triclinic C$_{6}$H$_{12}$O$_{6}$Re$_{2}$S$_{2}$ (space group P$\bar{1}$, #2), pressure: 2 GPa; r2SCAN+rVV10; unit cell dimension a: 5.797 Å; b-axis length: 7.068 Å; lattice parameter c: 7.477 Å; ρ: 3.707 g cm⁻³; average nearest-neighbour interatomic distance: 1.296 Å; minimum first-shell distance around C: 1.085 Å [expt.: C6H12O6Re2S2 (P-1): a = 6.044, b = 7.345, c = 7.84 Å (single crystal, 173 K, single-crystal X-ray diffraction, on the paper's own axes)]
Mn4SnSb3 (space group P-6m2), spins parallel; PBEsol; unit cell dimension a: 3.994 Å; lattice parameter c: 10.84 Å; ρ: 7.803 g cm⁻³; average nearest-neighbour interatomic distance: 2.666 Å
monoclinic Fe$_{2}$NiSe$_{4}$ (space group C2/m, #12), biaxial ε$_{∥}$ = -1.5%, (001) plane; r2SCAN; unit cell dimension a: 12.76 Å; b-axis length: 3.453 Å; out-of-plane strain normal to (001): 0.574 % [expt.: Fe2NiSe4 (C2/m): b = 3.54 Å (X-ray diffraction, on the paper's own axes)]
Ba2Au5Sb2As (space group P-4m2); r2SCAN; unit cell dimension a: 5.155 Å; lattice parameter c: 9.853 Å; ρ: 10.01 g cm⁻³; average nearest-neighbour interatomic distance: 2.897 Å